A sheet of Tl2O was studied in DFT-PBE, where its electron affinity (EA) equals 3.67 eV.
Within DFT-PBE, InF3 (No. 62) (in the BiF3 lattice) is found to have a calculated Eg^dir of 2.814 eV. Measurements on unstrained InF3 (R-3c) find a band gap of 8.2 eV.
ordered Zr0.5Ti0.5O2 (No. 119) (uniaxially strained by +3% along [001]) was studied in GW (G0W0@PBEsol), where its calculated Eg^dir equals 4.217 eV. Experiment gives unstrained Zr0.5Ti0.5O2 (alloy, Pbcn) a band gap of 3.65 eV (diffuse reflectance at room temperature).
Pb2HfTiO6 (No. 14) was studied in DFT-PBEsol, where its minimum optical phonon frequency ω_min at the Γ point (imaginary modes negative) equals -192.5 1/cm.
2H-SiC (No. 186) (-1.5% strain along the [0001] axis, no transverse cell relaxation) was studied in DFT (LDA), where its calculated Eg^dir equals 3.791 eV. Experiment gives unstrained SiC (cubic, F-43m) a smallest direct gap of 6.0 eV (300 K).
ilmenite NaNbO3 was studied in HSE06@PBE, where its calculated Eg^dir equals 6.133 eV. Measurements on NaNbO3 (Pbcm) find a smallest direct gap of 4.45 eV (295 K, spectroscopic ellipsometry).
ordered Sc0.5In0.5N (No. 123) was studied in HSEsol, where its calculated Eg^dir equals 2.030 eV.
defect chalcopyrite HgAl2Se4 (I-4) (+3% biaxial strain in the (110) plane, other dimensions held) was studied in mBJ, where its calculated Eg^dir equals 2.204 eV.
Within DFT-PBEsol, MnFePd3Ni3 (No. 47) (uniaxially strained by +0.8% along [010]) is found to have a magnetization M of 1.22 Bohr magnetons per atom.
Within DFT-PBE, La2CoAlO6 (P4/mmm) (-1% biaxial strain in the (100) plane) (remark: doubtful: the k-mesh, or the interpolation on it, may be too coarse) is found to have a spin polarization around the Fermi energy of -24.34 % and a largest local magnetic moment (spin contribution) of 0.186 μ_B.
Within DFT (LDA), Ag6AlBi (No. 25) is found to have an average volume per atom of 17.5 Å3/atom.
LaTiGe3 (No. 194) was studied in MACE-MPA-0 (machine-learned potential), where its average volume per atom equals 20.7 Å3/atom.
Within SevenNet-0 (machine-learned potential), Sc2GaAl2P5 (No. 44) (remark: without LO-TO splitting) is found to have a maximum zone-center phonon frequency (no LO-TO splitting) of 382 1/cm.
Within DFT-PBEsol, Ti2Nb4C3 (P-3m1) (remark: doubtful) is found to have a DOS within ~0.2 eV of EF of 0.715 states/eV per atom.
GeHf3O8 (No. 5) was studied in DFT-PBE, where its average distance from the Hf site to its 4 nearest neighbors equals 1.942 Å.
Within DFT-PBEsol, LaBiAl2O6 (No. 164) is found to have a unit cell dimension a of 3.615 Å, a lattice parameter c of 11.57 Å, a crystal density of 6.310 g/cc and an average nearest-neighbor distance of 1.962 Å.
Within HSE06@PBE, anatase-type ZrO2 (No. 141) (biaxial ε∥ = -1.5%, (001) plane) is found to have a calculated Eg^dir of 6.295 eV. In experiments on unstrained ZrO2 (monoclinic, P21/c), the smallest direct gap is 5.3 eV (electron energy loss spectroscopy).
In2Bi (No. 191) was studied in DFT-PBE, where its unit cell dimension a equals 5.593 Å, its lattice parameter c equals 3.273 Å, its crystal density equals 8.216 g/cc and its average nearest-neighbor distance equals 3.244 Å. Measurements on it find a = 5.5, c = 3.29 Å (C32, disordered).
Within LAK, In2GaAlO6 (Cm) (-1% biaxial strain in the (001) plane) is found to have a me* of 0.27 m₀.
Within DFT-PBEsol, ordered Mg0.625Cd0.375S (No. 111) is found to have a crystal density of 3.181 g/cc, an average nearest-neighbor distance of 2.460 Å, a unit cell dimension a of 5.727 Å and a lattice parameter c of 11.38 Å.
Within DFT-PBE, TiMoN2 (No. 166) is found to have a formation energy per atom of -0.95 eV atom⁻¹.
Within MACE-MPA-0 (machine-learned potential), ordered Mg0.375Zn0.625O (No. 6) (uniaxially strained by +2% along [001]) is found to have an energy relative to the unstrained structure of 1.650 meV per atom and a σ_uniaxial (tensile > 0) of 2.171 GPa.
Cd2HgS2Se (No. 156) was studied in DFT-PBEsol (remark: doubtful), where its C44 equals 13.58 GPa, its Voigt-Reuss-Hill Poisson ratio ν_VRH equals 0.382, its aggregate compressional wave velocity VP equals 3.588 km/s, its speed of sound (shear waves, polycrystal) equals 1.567 km/s and its Debye temperature from elastic constants equals 177.5 K.
Within HSE06@PBE, Cd6S5Se (No. 8) (biaxial ε∥ = +3%, (001) plane) is found to have a calculated Eg^dir of 1.774 eV.
ordered Hg0.25Zn0.75Te (No. 156) (biaxial ε∥ = +1.5%, (11-20) plane) was studied in DFT-PBEsol, where its energy relative to the unstrained structure equals 3.076 meV per atom and its average in-plane stress (σxx + σyy)/2 (tensile > 0) equals 1.276 GPa.
K3As (No. 194) was studied in DFT-PBEsol (remark: doubtful: the gap is so narrow that the bands may be crossed or inverted), where its calculated bandgap equals 0.14 eV.
Within DFT-PBEsol, SrCaSn2O6 (No. 225) is found to have an average volume per atom of 13.1 Å3/atom.
Within r2SCAN+rVV10, InAlO3 (No. 160) is found to have a me* of 0.29 m₀.
RuNiGeSi (No. 4) (uniaxially strained by +1% along [010]) was studied in DFT-PBEsol, where its longest Si–X distance (X = first-shell neighbor) equals 2.967 Å and its average transverse strain equals -0.355 %.
Within DFT-r2SCAN, B2NAs (No. 115) (biaxial ε∥ = +1%, (110) plane) is found to have an average volume per atom of 9.7 Å3/atom.
Within PET-MAD-S 1.6 (machine-learned potential), Au2InScF6 (Fm-3m) is found to have an average volume per atom of 15.0 Å3/atom.
TiSiO4 (No. 65) (biaxial ε∥ = -0.75%, (010) plane) was studied in PET-OMat-S (machine-learned potential), where its energy relative to the unstrained structure equals 2.469 meV per atom and its average in-plane stress (σxx + σyy)/2 (tensile > 0) equals -5.725 GPa.